Computed values

At the r2SCAN level, O4PtSe (space group Cmcm, No. 63) (at 7.5 gigapascals) shows a computed band gap of 0.81 eV.

According to PET-OMAD-S (machine-learned potential), BaPbTe2 (space group P4/mmm, No. 123) has a bulk modulus of 37 GPa.

According to HSE06, O4TiZn2 (space group P4_322, No. 95) (-1.5% equibiaxial strain in (001)) has a computed smallest direct gap of 4.142 eV, an energy relative to the unstrained cell of 3.445 meV/atom and a mean in-plane stress, positive in tension of -3.213 GPa. Measurements on unstrained O4TiZn2 (cubic inverse spinel, Fd-3m) find an optical gap of 3.56 eV (direct Tauc plot, phase assigned within multiphase powder, diffuse reflectance Tauc plot).

According to r2SCAN, Cr2N5Nb2Ta (space group Imm2, No. 44) (at 5 gigapascals) has a longest distance from Cr to its first shell of neighbours of 2.135 Å and a change in volume of -1.701 %.

At the TM level, CsAlAsH (space group P3m1) (+0.8% biaxial strain in the (0001) plane) (remark: doubtful) shows a mean electron effective mass of 0.41 m_e.

At the r2SCAN level, CaH6IrNa (space group P4_2/mmc, No. 131) shows a volume of 10.3 Å³/atom.

According to SCAN, BeO (space group P42/mnm) (+3% biaxial strain in the (100) plane) has a hole mass (harmonic mean over directions) of 1.411 m_e, a median energy of the optical transitions of 14.80 eV, an energy relative to the unstrained cell of 16.50 meV/atom and a mean in-plane stress, positive in tension of 12.66 GPa.

At the r2SCAN+rVV10 level, C4H8N2O2Se (space group P-1, No. 2) (-3% [010] uniaxial strain) shows a volume of 9.4 Å³/atom.

At the PBEsol level, CGaNbZr (space group P-6m2, No. 187) (ordered, space group P-6m2, 33% unlike pairs) shows a density of states within about 0.4 eV of the Fermi level of 0.353 states/eV per atom.

At the LDA level, Co2Ta3V (space group Fmm2, No. 42) shows a density of states within about 0.2 eV of the Fermi level of 0.934 states/eV per atom.

At the PBEsol+D3(BJ) level, C12H10Cl2HgN2O4 (space group P-1, No. 2) (at 1 gigapascals) shows a computed smallest direct gap of 1.971 eV.

At the r2SCAN level, GaGd4Hg2Pt (space group Pmmm, No. 47) (-2.25% [010] uniaxial strain) shows a lowest optical phonon at the zone centre (negative if imaginary) of 11.98 cm⁻¹.

At the TASK level, LiAgSO4 (space group I-4) shows a computed smallest direct gap of 5.027 eV.

According to HSE06, Ta2TiSiC4 (space group P3m1) (P3m1 order with 20% unlike pairs) has a density of states within about 0.4 eV of the Fermi level of 0.210 states/eV per atom.

According to PBEsol, CaCl2-type O2Sn has a volume of 12.2 Å³/atom. Experiment gives O2Sn (P42/mnm) a volume of 11.97 Å³/atom (diffraction).

According to HSE06, Zr5Bi (space group Cmmm) (remark: doubtful: it includes the strain energy of another functional's geometry) has a formation energy of -0.17 eV/atom.

According to MACE-MPA-0+D3(BJ) (machine-learned potential), ZnInPTe (space group R3m) (on the lattice of ZnInPSe) has an elastic constant C44 of 10.19 GPa, a Poisson's ratio (Hill average) of 0.418, a longitudinal speed of sound in a polycrystal of 4.487 km/s, a transverse speed of sound in a polycrystal of 1.688 km/s and an elastic Debye temperature of 196.8 K.

According to r2SCAN+SOC, Cu3In8Ir (space group Pm-3m, No. 221) has a volume of 21.0 Å³/atom.

At the r2SCAN level, In3Se (space group Imm2, No. 44) shows a density of states within about 0.2 eV of the Fermi level of 0.312 states/eV per atom and a mean Fermi velocity of 9.213 10⁵ m/s.

According to WC, UPd2Al3 (space group P6/mmm) (remark: not the ground state) has a net magnetic moment of 0.35 μB/atom.

According to PBEsol, In4Ni3PdSr4 (space group Pm, No. 6) (+1% equibiaxial strain in (010)) has a density of states within about 0.4 eV of the Fermi level of 0.613 states/eV per atom and a mean in-plane stress, positive in tension of 0.697 GPa.

At the PET-OMat-S (machine-learned potential) level, Al3Co2 (space group P-3m1, No. 164) shows a volume of 13.7 Å³/atom.

According to TM, AlNb2O8V (space group Cm, No. 8) (FM) has a net magnetic moment of 0.17 μB/atom.

According to CAM-B3LYP, AsCrS4 (space group C2/m, No. 12) (input structure: variant 1 in space group C2/m) has a net magnetic moment of 0.50 μB/atom.